DFT results

r²SCAN gives Ti₂Ni₃Si₄ (#14) an a-axis lattice constant of 7.133 Å, a length of lattice vector b of 6.654 Å and a c lattice constant of 5.029 Å.
r²SCAN gives NiSn3 (P63/m) an a-axis lattice constant of 7.105 Å, a c lattice constant of 3.986 Å, a calculated density of 7.906 g cm⁻³, a mean nearest-neighbour (NN) spacing of 2.723 Å and a minimum distance between any two atoms of 2.723 Å.
r²SCAN predicts that a Cl atom occupying a S lattice site in Y₆PtTe₃S₂ (#12) (1 in 8) has an a-axis lattice constant of 7.224 Å, a length of lattice vector b of 12.49 Å, a c lattice constant of 7.407 Å, a doped-site bond distance d_avg, averaged over the 6 nearest neighbours of 2.989 Å and a ΔV/V (per-atom volumes) of 0.519 %.
r²SCAN gives P substituting for As in Cu3AsS2Se2 (Fmm2) (1 in 4) an a-axis lattice constant of 7.554 Å, a length of lattice vector b of 7.680 Å, a c lattice constant of 10.73 Å, a doped-site bond distance d_avg, averaged over the 4 nearest neighbours of 2.203 Å and a ΔV/V (per-atom volumes) of -1.262 %.
r²SCAN gives a W atom occupying a Nb lattice site in Ta₅Nb₂MoC₈ (#12) (1 in 4) an a-axis lattice constant of 10.88 Å, a length of lattice vector b of 6.293 Å, a c lattice constant of 6.288 Å, a doped-site bond distance d_avg, averaged over the 6 nearest neighbours of 2.214 Å and a ΔV/V (per-atom volumes) of -0.529 %.
r²SCAN predicts that an Ag atom occupying a Mg lattice site (site 2 of 2) in ordered Mg₀.₇₅Hg₀.₂₅S (#31) (1 in 12) has an a-axis lattice constant of 8.181 Å, a length of lattice vector b of 6.955 Å, a c lattice constant of 6.610 Å, a doped-site bond distance d_avg, averaged over the 4 nearest neighbours of 2.505 Å and a ΔV/V (per-atom volumes) of 0.185 %.
r²SCAN predicts that HfCo₄Ag (#216) has an a-axis lattice constant of 6.830 Å.
rVV10 predicts that a Bi atom occupying a Te lattice site (site 1 of 3) in ordered GaTe₀.₃₇₅Se₀.₅S₀.₁₂₅ (#1) (1 in 6) has an a-axis lattice constant of 3.906 Å, a length of lattice vector b of 6.904 Å, a c lattice constant of 16.82 Å, a doped-site bond distance d_avg, averaged over the 3 nearest neighbours of 2.774 Å and a ΔV/V (per-atom volumes) of -0.063 %.
PBEsol predicts that CoPtCu₂ (#99) has an a-axis lattice constant of 2.662 Å, a c lattice constant of 6.865 Å, a calculated density of 13.01 g cm⁻³, a mean nearest-neighbour (NN) spacing of 2.507 Å and a minimum distance between any two atoms of 2.483 Å.
r²SCAN predicts that MgCd5S2Se4 (R3) has an a-axis lattice constant of 7.375 Å and a c lattice constant of 20.79 Å.
r²SCAN predicts that a Cu atom occupying a Ni lattice site in LaNi₂Al₅ (#71) (1 in 8) has an a-axis lattice constant of 4.016 Å, a length of lattice vector b of 7.035 Å, a c lattice constant of 9.660 Å, a doped-site bond distance d_avg, averaged over the 7 nearest neighbours of 2.496 Å and a ΔV/V (per-atom volumes) of 0.340 %.
HSE06 predicts that a Te atom occupying a S lattice site (site 1 of 3) in Ag₂CdSiS₄ (#31) (6.25% Te) has an a-axis lattice constant of 7.727 Å, a length of lattice vector b of 7.152 Å, a c lattice constant of 6.661 Å, an average nearest-neighbor distance at the doped site of 2.473 Å and a ΔV/V (per-atom volumes) of 2.202 %.
r²SCAN gives a Li atom occupying a Pd lattice site in Y₂RhPd (#123) (1 in 8) an a-axis lattice constant of 3.449 Å, a c lattice constant of 6.999 Å, a doped-site bond distance d_avg, averaged over the 8 nearest neighbours of 3.084 Å and a ΔV/V (per-atom volumes) of 0.647 %.
PBEsol gives Fe₃Co₇ (#187) (remark: doubtful) an a-axis lattice constant of 2.444 Å and a c lattice constant of 19.73 Å.
PBEsol gives a Ga atom occupying a Pt lattice site (next to 2 Mo, 6 Ni and 4 Pt) in MoPt₆Ni₅ (#65) (1 in 18) an a-axis lattice constant of 3.793 Å, a length of lattice vector b of 11.34 Å, a c lattice constant of 7.324 Å, a doped-site bond distance d_avg, averaged over the 12 nearest neighbours of 2.627 Å and a ΔV/V (per-atom volumes) of -0.314 %.
r²SCAN predicts that a Zr atom occupying a Nb lattice site in CrTa₂NbC₄ (#160) (1 in 4) has an a-axis lattice constant of 3.152 Å, a c lattice constant of 30.07 Å, a doped-site bond distance d_avg, averaged over the 6 nearest neighbours of 2.276 Å and a ΔV/V (per-atom volumes) of 1.036 %.
r²SCAN gives a Sc atom occupying a Nb lattice site (site 2 of 2) in α-Nb₂C (#62) (1 in 16) an a-axis lattice constant of 10.94 Å, a length of lattice vector b of 3.126 Å, a c lattice constant of 4.983 Å, a doped-site bond distance d_avg, averaged over the 3 nearest neighbours of 2.261 Å and a ΔV/V (per-atom volumes) of 0.872 %.
r²SCAN predicts that MoSiC₂ (#1) has an a-axis lattice constant of 3.138 Å, a length of lattice vector b of 5.494 Å and a c lattice constant of 8.629 Å.
r²SCAN predicts that chalcopyrite-type CuPN₂ has an a-axis lattice constant of 4.461 Å and a c lattice constant of 7.692 Å. In experiments on it, a = 4.503, c = 7.616 Å (powder X-ray diffraction).
r²SCAN predicts that a vanadium atom occupying a Ga lattice site in Ti₂GaC MAX phase (#194) (12.5% V) has an a-axis lattice constant of 3.057 Å, a c lattice constant of 13.44 Å, a doped-site bond distance d_avg, averaged over the 12 nearest neighbours of 2.949 Å and a ΔV/V (per-atom volumes) of -0.127 %.
r²SCAN gives CaRhGe₂ (#12) an a-axis lattice constant of 16.39 Å, a length of lattice vector b of 8.867 Å and a c lattice constant of 4.401 Å.
r²SCAN gives Hf₂ZrIr₉ (#123) an a-axis lattice constant of 3.945 Å and a c lattice constant of 11.85 Å.
PBEsol predicts that an In atom occupying a Co lattice site in L12 TaCo₃ (1 in 24) has an a-axis lattice constant of 3.621 Å, a doped-site bond distance d_avg, averaged over the 12 nearest neighbours of 2.645 Å and a ΔV/V (per-atom volumes) of 2.634 %.
r²SCAN gives a Mn atom occupying an Al lattice site (site 1 of 2) in D022 TiAl₃ (1 in 27) an a-axis lattice constant of 3.836 Å, a c lattice constant of 8.514 Å, a doped-site bond distance d_avg, averaged over the 12 nearest neighbours of 2.809 Å and a ΔV/V (per-atom volumes) of 0.077 %.